Computed values

Crystal & Space group & System & Theory & Remark & Result & experiment \\
\hline
TiPdTe4 & No. 164 & - & rVV10 & - & density of states within about 0.4 eV of the Fermi level 0.701 states/eV per atom & - \\
Hf3VS8 & No. 10 & substitutional niobium impurity at the hafnium site (Nb_Hf) (site 1 of 3), substitution level 1/6 & TM & - & density of states within about 0.4 eV of the Fermi level 0.356 states/eV per atom; spin polarisation near the Fermi level 55.24 %; net spin moment of the cell 2.309 μB; largest spin moment on one atom 1.206 μB & - \\
infinite-layer SrCuO2 & P4/mmm & H substituting for O, 1 in 16 & HSE12s & - & density of states within about 0.4 eV of the Fermi level 0.139 states/eV per atom & - \\
Fe2Ni9As & No. 123 & substitutional tin impurity at the arsenic site (SnAs), substitution level 1/4 & r2SCAN & - & density of states within about 0.4 eV of the Fermi level 0.633 states/eV per atom; spin polarisation near the Fermi level -48.89 %; net spin moment of the cell 46.79 μB; largest spin moment on one atom 3.261 μB & - \\
NbPt3Ni8 & No. 156 & - & r2SCAN & - & density of states within about 0.4 eV of the Fermi level 1.003 states/eV per atom; spin polarisation near the Fermi level -45.11 %; largest spin moment on one atom 0.785 μB & - \\
InAl2P2Sb & No. 156 & substitutional silicon impurity at the phosphorus site (SiP) (next to 3 Al and 1 In), Si doping level: 12.5% & r2SCAN & - & density of states within about 0.4 eV of the Fermi level 0.086 states/eV per atom & - \\
Mg2YAg & Cmcm & neutral Mg vacancy, 32-atom cell & PBEsol & - & density of states within about 0.4 eV of the Fermi level 0.661 states/eV per atom & - \\
TiNiP & No. 62 & - & PBEsol & - & density of states within about 0.4 eV of the Fermi level 0.666 states/eV per atom & - \\
Hf3PTe3 & No. 11 & substitutional iodine impurity at the tellurium site (ITe) (4-fold site), substitution level 1/12 & vdW-DF3-opt1 & - & density of states within about 0.4 eV of the Fermi level 0.395 states/eV per atom & - \\
TiRh2Pd & No. 123 & - & HISS & - & density of states within about 0.4 eV of the Fermi level 0.531 states/eV per atom & - \\
6R-TaSe2 & - & - & LDA & - & density of states within about 0.4 eV of the Fermi level 0.580 states/eV per atom & - \\
UPtAl & No. 189 & neutral platinum-site vacancy (VPt) (next to 3 Al and 6 U), 27-atom simulation cell & PBEsol & - & density of states within about 0.4 eV of the Fermi level 1.584 states/eV per atom; spin polarisation near the Fermi level 25.53 %; net spin moment of the cell 8.541 μB; largest spin moment on one atom 1.494 μB & - \\
Y2NbIr3 & No. 194 & substitutional hafnium impurity at the niobium site (HfNb), substitution level 1/6 & r2SCAN+SOC & - & density of states within about 0.4 eV of the Fermi level 0.620 states/eV per atom & - \\
Hf6Re2WPt3 & No. 65 & - & r2SCAN & - & density of states within about 0.4 eV of the Fermi level 0.486 states/eV per atom; shear modulus (Hill average) 81.83 GPa; Young's modulus (Hill average) 216.2 GPa; energy of mixing from Hf2RePt and Hf2WPt in the P4/mmm structure -1.436 meV/atom; Poisson's ratio (Hill average) 0.321; longitudinal speed of sound in a polycrystal 4.251 km/s & - \\
Ti5Ge & No. 12 & - & HSE06 & - & density of states within about 0.4 eV of the Fermi level 0.688 states/eV per atom & - \\
Ag3In4Sn & No. 156 & substitutional cadmium impurity at the indium site (CdIn) (next to 3 Ag and 9 In), substitution level 1/16 & LDA & doubtful & density of states within about 0.4 eV of the Fermi level 0.367 states/eV per atom & - \\
Ca3Al4Sn2 & No. 157 & neutral aluminum-site vacancy (VAl) (9-fold site), 54-atom simulation cell & r2SCAN & - & density of states within about 0.4 eV of the Fermi level 0.361 states/eV per atom & - \\
AgCuAl2 & No. 156 & substitutional gallium impurity at the aluminum site (GaAl) (next to 3 Ag and 9 Al), substitution level 1/18 & LDA & - & density of states within about 0.4 eV of the Fermi level 0.296 states/eV per atom & - \\
Y2Rh3Cu & No. 166 & neutral yttrium-site vacancy (VY), 24-atom simulation cell & vdW-DF2 & doubtful: the average over energy may be far from the value at the Fermi level itself, and can even change the other way & density of states within about 0.4 eV of the Fermi level 0.766 states/eV per atom & - \\
Sc6ZrS8 & Fm-3m & - & PBEsol & - & density of states within about 0.4 eV of the Fermi level 0.470 states/eV per atom & - \\
L10 NiFe & P4/mmm & - & PBEsol & - & density of states within about 0.4 eV of the Fermi level 0.833 states/eV per atom; spin polarisation near the Fermi level -20.74 %; largest spin moment on one atom 2.565 μB & NiFe (alloy, Fm-3m): ordered moment 2.6 μB (for Fe, neutron diffuse scattering) \\
Zr3RhGa5 & P31m & - & r2SCAN+SOC & - & density of states within about 0.4 eV of the Fermi level 0.386 states/eV per atom & - \\
Hf5Pt3 & No. 193 & - & r2SCAN & - & density of states within about 0.4 eV of the Fermi level 0.768 states/eV per atom & - \\
W4GeSi7 & No. 99 & substitutional aluminum impurity at the silicon site (AlSi) (site 4 of 5), substitution level 1/28 & r2SCAN & - & density of states within about 0.4 eV of the Fermi level 0.158 states/eV per atom & - \\